DFT results

Calculations on B1 CsI (-1.5% biaxial strain in the (001) plane) with DFT (PBEsol) (remark: without LO-TO splitting) yield a highest zone-center phonon frequency of 70 cm⁻¹. When unstrained CsI (Pm-3m) is measured, the highest zone-centre phonon is 63.7 cm⁻¹ (give or take 1.7).
Calculations on Ge₃Si₂C (space group P3m1) (-1.5% biaxial strain in the (0001) plane) with DFT (PBE) yield a volume of 18.4 Å³ per atom.
With PW91, we obtain for InSc₅N₆ (space group C2/m) (+0.5% biaxial strain in the (100) plane) a calculated smallest direct gap of 1.290 eV.
With GFN1-xTB (tight binding), we obtain for 2H-SiC (space group P63mc) (started as wurtzite) a calculated smallest direct gap of 4.218 eV. Experimentally, SiC (cubic, F-43m) has a smallest direct gap of 6.0 eV (300 K).
With PBE+D3(BJ), we obtain for AlBP₂ (space group P3̄m1) (at 0.5 GPa) a volume of 14.2 Å³ per atom.
With DFT (r2SCAN), we obtain for Cd5Hg2SeTe6 (space group Imm2) a lattice constant a of 4.603 Å, a lattice constant b of 32.20 Å, a lattice constant c of 6.486 Å, a density of 6.246 g/cm³, a mean distance to the nearest neighbour of 2.787 Å and a shortest distance from Te to its first shell of neighbours of 2.826 Å.
With PET-MAD-S 1.6 (machine-learned potential), we obtain for Ta₂VTi₂C₅ (space group R3̄m) a formation energy of -0.85 eV per atom.
Calculations on HfSi₂O₆ (space group C222) with RPBE yield a calculated smallest direct gap of 5.355 eV.
With EAM (force field), we obtain for Mo₂WTa (space group P2/m) (+2% biaxial strain in the (001) plane) an energy relative to the unstrained cell of 17.36 meV/atom and a mean in-plane stress, positive in tension of 8.374 GPa.
With DFT (r2SCAN), we obtain for a sheet of WO2 an electron affinity of 5.18 eV.
With DFT (PBEsol), we obtain for Ge₄WPbO₈ (space group P2/m) (on the lattice of Ge4WSnO8) a mean distance to the nearest neighbour of 1.901 Å and a mean distance from the Pb site to its 6 nearest neighbours of 2.422 Å.
Calculations on famatinite Cu₃SbS₄ (+0.75% biaxial strain in the (001) plane) with DFT (r2SCAN) (remark: doubtful) yield a density of states within about 0.2 eV of the Fermi level of 0.142 states/eV per atom.
With DFT (PBE), we obtain for alpha-quartz-type GaAsO₄ (-2% biaxial strain in the (0001) plane) (remark: doubtful) a hole mass (harmonic mean over directions) of 3.528 m_e.
With optB88-vdW, we obtain for BiPb₁₁ (space group Pmm2) (-0.8% uniaxial strain along [001]) a volume of 33.5 Å³ per atom.
Calculations on antifluorite K₂O (space group Fm3̄m) with HSE06@PBE yield a calculated band gap of 3.30 eV.
Calculations on Ga₂AlN₃ (space group Cmcm) with HSE06@PBE yield a calculated band gap of 2.95 eV. In experiments on Ga2AlN3 (alloy, P63mc), the band gap is 4.09 eV (film, photoluminescence peak).
With PBEsol+U, we obtain for HfGe₃O₈ (space group P2/m) (on the lattice of HfTi3O8) a hole mass (harmonic mean over directions) of 1.638 m_e.
Calculations on CaCdCl4 (space group P2/m) with PBE+D3(BJ) yield a density of 3.099 g/cm³, a mean distance to the nearest neighbour of 2.676 Å, a lattice constant a of 5.826 Å, a lattice constant b of 3.963 Å, a lattice constant c of 6.830 Å and a β of the conventional cell of 90.29 °.
With PET-MAD-S 1.6 (machine-learned potential), we obtain for hcp Li (space group P63/mmc) (+2% uniaxial strain along [11-20], other dimensions held) a lowest optical phonon at the zone centre (negative if imaginary) of 128.7 cm⁻¹.
Calculations on Au₂As₂S₃TeSe₂ (space group Cm) with PET-OMAD-S (machine-learned potential) yield a volume of 25.2 Å³ per atom.
With DFT (PBEsol), we obtain for InGaZnO4 (space group R3m) (-3.6% uniaxial strain along [0001], other dimensions held) an energy relative to the unstrained cell of 13.48 meV/atom and a uniaxial stress, positive in tension of -10.10 GPa.
Calculations on La₄N₂Te₃ (space group Pnnm) with DFT (PBE) yield a hole mass (harmonic mean over directions) of 0.713 m_e.
Calculations on SiGe (space group R3̄m) (+1.5% uniaxial strain along [0001]) with revPBE yield a hole mass (harmonic mean over directions) of 0.154 m_e.
With DFT (r2SCAN), we obtain for Al2PAs (space group P3m1) (+1.5% biaxial strain in the (0001) plane, other dimensions held) an energy relative to the unstrained cell of 6.106 meV/atom and a mean in-plane stress, positive in tension of 2.913 GPa.